Calculated properties

compound, space group, system, experimental value, method, result
Mg3BrCl5, "P63cm, hexagonal", -, -, HSE06, theoretical electronic band gap 6.63 eV
wurtzite-derived Zn3MoN4, -, -, "volume 12.33 Å³/atom (295 K, diffraction)", HSE06, average volume per atom 12.2 Å³/atom
Cs2MgNiO4, I-4, -, -, r2SCAN+U, magnetic moment 0.50 μB/atom
In4SbAs3, "P-43m, cubic", -, -, HSE06, theoretical electronic band gap 0.14 eV
Na2Ag2GeSe4, "Pban, orthorhombic", -, -, "the learned potential PET-MAD, at its own relaxed structure and not DFT's", MLIP-relaxed volume 32.55 Å³/atom; formation energy predicted by a machine-learning potential -0.576 eV atom⁻¹; energy above competing phases from a machine-learned potential 82 meV/atom
Li2SeBr6, P-31m, -, -, r2SCAN+rVV10, average volume per atom 26.1 Å³/atom
Ni2AlSi, "P4/mmm, tetragonal", -, -, r2SCAN, magnetic moment 0.00 μB/atom
potassium tetrachloridoferrate(III) (KFeCl4), "I41/a, tetragonal", -, -, r2SCAN+rVV10, magnetic moment 0.00 μB/atom
Ni6AlTe2, "I4mm, tetragonal", -, -, r2SCAN, average volume per atom 14.3 Å³/atom
Ta3O7F, Cmmm, -, -, DD-r2SCANH with spin-orbit coupling, theoretical electronic band gap 3.67 eV
KMoO3, Pm-3m, -, -, r2SCANh, ΔEf -2.18 eV atom⁻¹
U3Rh2HgZn3, "P-62m, hexagonal", -, -, r2SCAN, maximum local moment m_max 2.22 μB; Js 0.00 T; absolute DOS spin polarization at EF 0.0 %; energy gain of the FM state over the most stable alternative spin configuration -12 meV per magnetic atom
Ac2CrMoO6, "P21/c, monoclinic", -, -, r2SCAN+U, magnetic moment 0.00 μB/atom
LuYBr3, C2/m, -, -, r2SCAN+rVV10, magnetic moment 0.00 μB/atom
Fe5SiO8, "R3m, rhombohedral", transition: Curie, -, r2SCAN+U fit to orders, mean-field Curie temperature from energy mapping 822 K; paramagnetic Curie temperature θp by total-energy mapping of magnetic orders -460 K; spin-wave bandwidth (total-energy mapping method) 132 meV; spin-wave stiffness D from energy mapping 247 meV Å²
Cs2Au3TlAs2, "R-3m, rhombohedral", -, -, HSE06, theoretical electronic band gap 0.92 eV